{"formula": "BSb", "sg": "P42/mnm, #136", "case": "[110], [001] shear strain component = +3.6%", "xc": "PBEsol+D3(BJ)", "calculated bandgap energy [eV]": 0.4}
{"formula": "Sc4CdCu2Zn", "sg": "R-3m, #166", "case": "-0.75% (0001) biaxial strain", "xc": "HSE", "calculated bandgap energy [eV]": 0.0}
{"formula": "Cu2PbSe2Te", "sg": "Imm2, #44", "xc": "HSEsol", "calculated bandgap energy [eV]": 0.0}
{"formula": "UPd5Al2", "sg": "I4/mmm, #139", "case": "+0.75% (110) biaxial strain", "xc": "GGA-PBEsol", "calculated bandgap energy [eV]": 0.0}
{"formula": "HfPdCdAl", "sg": "F-43m, #216", "xc": "HISS", "calculated bandgap energy [eV]": 0.0}
{"formula": "Cd4HfSiO8", "sg": "P2/m, #10", "xc": "r²SCAN", "calculated bandgap energy [eV]": 1.7}
{"formula": "C2H3AuClN", "sg": "P21/m, #11", "case": "under 1.5 GPa", "xc": "rev-vdW-DF2", "calculated bandgap energy [eV]": 3.0}
{"formula": "CuAlTe2", "sg": "I-42d", "case": "-1.6% uniaxial strain along [100]", "xc": "HSE", "calculated bandgap energy [eV]": 2.2, "expt.": "unstrained CuAlTe2 (I-42d): band gap 2.06 eV"}
{"formula": "Ta2O5", "sg": "C2/m, #12", "case": "uniaxial strain ∥ [001]: +2.4%", "xc": "GGA-PBEsol", "calculated bandgap energy [eV]": 3.2, "expt.": "unstrained Ta2O5 (Amm2): band gap 4.0 eV (powder, diffuse reflectance)"}
{"formula": "Ti3SnO8", "sg": "P2, #3", "case": "+1.5% uniaxial deformation along [100], cell otherwise fixed", "xc": "SCAN+rVV10", "calculated bandgap energy [eV]": 2.8}
{"formula": "MnFe4Pt3", "sg": "Pmm2", "case": "on the lattice of MnFe4Ni3", "xc": "r²SCAN", "remark": "doubtful", "calculated bandgap energy [eV]": 0.0}
{"formula": "YRu3AlSn", "sg": "P63/mmc, #194", "xc": "GGA-PBEsol", "calculated bandgap energy [eV]": 0.0}
{"formula": "Ta2WMoSe8", "sg": "P-6m2, #187", "case": "uniaxial strain ∥ [11-20]: +0.8%", "xc": "HSE06+D3(BJ)", "calculated bandgap energy [eV]": 0.0}
{"formula": "Mn3CoFe6Ni6", "sg": "I4mm, #107", "case": "+3% uniaxial deformation along [001], cell otherwise fixed", "xc": "HSE", "calculated bandgap energy [eV]": 0.0}
{"formula": "Sc4AgGa2In", "sg": "R-3m, #166", "case": "under 16 GPa", "xc": "r²SCAN", "calculated bandgap energy [eV]": 0.0}
{"formula": "Fe4CoNi15", "sg": "P4/mmm, #123", "case": "uniaxial strain ∥ [110]: -2%", "xc": "HISS", "calculated bandgap energy [eV]": 0.0}
{"formula": "Na4TeO5", "sg": "I4, #79", "case": "+0.5% (110) biaxial strain", "xc": "HSE", "calculated bandgap energy [eV]": 3.6}
{"formula": "CdI2-type NiO2", "case": "+1.6% uniaxial deformation along [1-100], cell otherwise fixed", "xc": "DFT-LDA", "remark": "doubtful: it relaxed to a cell whose proportions differ from the given one's by over 8%", "calculated bandgap energy [eV]": 0.6}
{"formula": "ReNiSn", "sg": "P-43m", "xc": "DFT-LDA", "calculated bandgap energy [eV]": 0.0}
{"formula": "GeSiC", "sg": "I-4m2, #119", "xc": "DFT-LDA", "calculated bandgap energy [eV]": 0.0}
{"formula": "Co2Si", "sg": "P63/mmc, #194", "xc": "GGA-PBEsol", "calculated bandgap energy [eV]": 0.0, "expt.": "Co2Si (Pnma): band gap 0 eV (metallic, no gap)"}
{"formula": "BaSrCo4P8", "sg": "P4/mmm, #123", "xc": "GGA-PBEsol", "calculated bandgap energy [eV]": 0.0}
{"formula": "Ag7In2", "sg": "P-3m1, #164", "xc": "r²SCAN", "calculated bandgap energy [eV]": 0.0}
{"formula": "C8H20Cu2I2N4S4", "sg": "P-1", "xc": "HSE06+D3(BJ)", "calculated bandgap energy [eV]": 3.2}
{"formula": "GeH4", "sg": "Cmcm", "xc": "HSE", "calculated bandgap energy [eV]": 0.0}
{"formula": "TaW2S4Se2", "sg": "P3m1, #156", "case": "(0001) in-plane biaxial strain of +2.25%, no out-of-plane cell relaxation", "xc": "HSE06+D3(BJ)", "calculated bandgap energy [eV]": 0.0}
{"formula": "LuIrAl", "sg": "P-62m, #189", "case": "in the UIrAl lattice", "xc": "HSEsol", "calculated bandgap energy [eV]": 0.0}
{"formula": "Ag2RuBr6", "sg": "R-3", "xc": "LDA (VWN)", "calculated bandgap energy [eV]": 0.0}
{"formula": "CoPtGeSi3", "sg": "R3m, #160", "xc": "HSE", "calculated bandgap energy [eV]": 0.0}
{"formula": "ScAgSnS4", "sg": "Imma, #74", "xc": "HISS", "calculated bandgap energy [eV]": 1.4}
{"formula": "GeIn2Te4", "sg": "I-4, #82", "xc": "TASK", "calculated bandgap energy [eV]": 1.0}
{"formula": "ScY6GaN8", "sg": "P3m1, #156", "case": "in the ScIn6GaN8 lattice", "xc": "HSE", "calculated bandgap energy [eV]": 2.4}